DFT results

| Compound | Symmetry | Case | Functional | Remark | Result | expt. |
|---|---|---|---|---|---|---|
| K2NiF4-type ZrBa2O4 | - | - | SevenNet-l3i5+D3(BJ) (machine-learned potential) | without LO-TO splitting | highest zone-center phonon frequency 524 cm⁻¹ | - |
| In2SrBa2 | P-3m1 | - | DFT (r2SCAN) | - | resistivity times mean free path, ρλ (along c) 65.74 10⁻¹⁶ Ω m² | - |
| AlGaIn2O6 | P-6m2 | biaxial ε∥ = +1.6%, (0001) plane | DFT (PBEsol) | - | volume 11 Å³ per atom | - |
| MgB2S4 | I4/m | - | PET-OMat-S+D3(BJ) (machine-learned potential) | - | formation energy -0.7 eV per atom | - |
| Fr6S2IBr | P-6m2 | - | hybrid DFT (HSE06) | - | mean electron effective mass 0.32 electron masses | - |
| Pd2RuCoSi2 | P-4m2 | - | DFT (PBEsol) | - | density of states within about 0.4 eV of the Fermi level 0.811 states/eV per atom; spin polarisation near the Fermi level -39.07 %; highest zone-centre vibration of the computed cell 422.4 cm⁻¹; largest spin moment on one atom 1.095 μB | - |
| Hg6CdTe7 | R3m | - | DFT (PBEsol) | - | formation energy -0.2 eV per atom | - |
| SnPdZr | F-43m | - | DFT-LDA | - | formation energy -0.9 eV per atom | - |
| BGa3Al4N8 | P3m1 | - | DFT-LDA | - | formation energy -1.1 eV per atom | - |
| Pd2Co5Mn | I4/mmm | - | MACE-MPA-0 (machine-learned potential) | - | volume 12 Å³ per atom | - |
| CuNiRhZr | Pmmm | +4.5% strain applied along the [001] axis | WC | - | calculated band gap 0.0 eV | - |
| Ti2Hf2CN3 | P-3m1 | - | SevenNet-0 (machine-learned potential) | - | elastic constant C44 109.0 GPa; Poisson's ratio (Hill average) 0.324; longitudinal speed of sound in a polycrystal 6.816 km/s; transverse speed of sound in a polycrystal 3.474 km/s; elastic Debye temperature 521.6 K | - |
| Mg2CdHgTe4 | P3m1 | +1% biaxial strain in the (0001) plane | hybrid DFT (HSE06) | - | lowest optical phonon at the zone centre (negative if imaginary) 23.49 cm⁻¹ | - |
| Al3Cu2La | P6/mmm | - | DFT (PBEsol) | - | density of states within about 0.2 eV of the Fermi level 0.313 states/eV per atom; shear modulus (Hill average) 59.97 GPa; Young's modulus (Hill average) 149.7 GPa; elastic constant C11 160.4 GPa; elastic constant C12 62.36 GPa; elastic constant C13 66.56 GPa | - |
| 2H-SiC | - | +0.8% strain applied along the [1-100] axis | SCAN | - | volume 10 Å³ per atom | unstrained SiC (P63mc): volume 10.34 Å³/atom (diffraction) |
| Pb4MgSe2S3 | Imm2 | - | DFT (PBEsol) | - | mean distance from Se to its 6 nearest neighbours 2.977 Å | - |
| Ga2ZnMgSr | I-4m2 | - | optB88-vdW | - | elastic constant C33 85.98 GPa; elastic constant C44 38.31 GPa; Poisson's ratio (Hill average) 0.226; longitudinal speed of sound in a polycrystal 4.425 km/s; transverse speed of sound in a polycrystal 2.631 km/s; elastic Debye temperature 308.9 K | - |
| CuTa2 | I4/mmm | - | revTPSS | - | density of states within about 0.2 eV of the Fermi level 0.736 states/eV per atom; mean Fermi velocity 4.833 10⁵ m/s | - |
| FeCo5Ge2 | I4/mmm | - | PBEsol+DMFT | - | largest lasting moment of a d shell in the paramagnet 2.008 μB; largest instantaneous moment of a d shell 2.398 μB | - |
| Ga4C2SSe | I-4 | - | PET-OMAD-S (machine-learned potential) | - | lowest optical phonon at the zone centre (negative if imaginary) 104.1 cm⁻¹ | - |
| Ni3Ru | I4/mmm | - | PET-OMat-S (machine-learned potential) | - | bulk modulus 197 GPa | - |
| InGaAsSb | Pmm2 | - | DFT (PBEsol) | - | bulk modulus 53 GPa | - |
| InCu2LaO4 | P-3m1 | biaxial ε∥ = -3%, (0001) plane | hybrid DFT (HSE06) | - | lattice constant a 3.489 Å; lattice constant c 11.68 Å; density 5.998 g/cm³; mean distance to the nearest neighbour 1.940 Å; shortest distance from Cu to its first shell of neighbours 1.817 Å; longest distance from Cu to its first shell of neighbours 1.831 Å | - |
| VMgI4 | R-3m | - | r²SCAN+D3(BJ) | - | lattice constant a 4.116 Å; lattice constant c 40.95 Å; density 4.834 g/cm³; mean distance to the nearest neighbour 2.882 Å | - |